Simulation summary

BaSrTi₂O₆ (BST50) in P4/mmm, no. 123 by PET-OMAD-S (machine-learned potential) (remark: without LO-TO splitting) → top optical phonon 699 cm⁻¹
As₂S₃ (arsenic trisulfide) in C2/m, no. 12, same cell size and shape as As₂Se₃ by PET-MAD-S 1.6+D3(BJ) (machine-learned potential) (remark: without LO-TO splitting) → top optical phonon 370 cm⁻¹
cubic perovskite barium zirconate, (110) plane strained biaxially by +2.4% by GGA-PBE (remark: without LO-TO splitting) → top optical phonon 459 cm⁻¹ [observed: unstrained BaZrO3 (cubic perovskite, Pm-3m): highest zone-centre phonon 520 cm⁻¹ (ceramic, IR spectroscopy)]
Ba₂O₆PbZr in P4/mmm, no. 123 by DFT-LDA (remark: without LO-TO splitting) → top optical phonon 747 cm⁻¹